First-principles data

1. Pt7Cu (space group Fm-3m), uniaxially strained by -1% along [111]: PBEsol V/N 14.6 Å3/atom; vs observed: unstrained Pt7Cu (Fm-3m): volume 14.77 Å³/atom (diffraction)
2. MnFeSe2 (space group P-4m2), uniaxially strained by +3% along [001]: HSE06+D3(BJ) net magnetic moment μ 1.75 μB/atom
3. CuMoO4 (space group Cmcm): r2SCAN (remark: doubtful) CBM effective mass 3.76 m_0
4. BeSiAs2 (space group Amm2): r2SCAN crystallographic density Dx 4.077 g/cm^3, nearest-neighbor distance averaged over all atoms 2.276 Å, unit cell dimension a 7.564 Å, b-axis lattice constant 7.558 Å, unit-cell parameter c 10.65 Å, ⟨d⟩ from the As site to its 4 NNs 2.320 Å
5. D03 Mn3Si, uniaxial strain ∥ [111]: +1%, transverse dimensions constant: MACE-MPA-0 (machine-learned potential) elastic strain energy 1.064 meV/atom, tension-positive uniaxial stress 3.089 GPa
6. Li2ZnGeSe4 (space group I-42m): PBEsol ΔHf -0.73 eV/atom
7. BaCaSnBiO6 (space group F-43m): r2SCAN crystallographic density Dx 6.660 g/cm^3, nearest-neighbor distance averaged over all atoms 2.245 Å, unit cell dimension a 8.432 Å, ⟨d⟩ from the Ca site to its 12 NNs 2.982 Å
8. Ti6O (space group P-31m), -1.2% (11-20) biaxial strain: PBEsol V/N 14.6 Å3/atom; vs observed: unstrained Ti6O (P-31m): volume 15.43 Å³/atom (diffraction)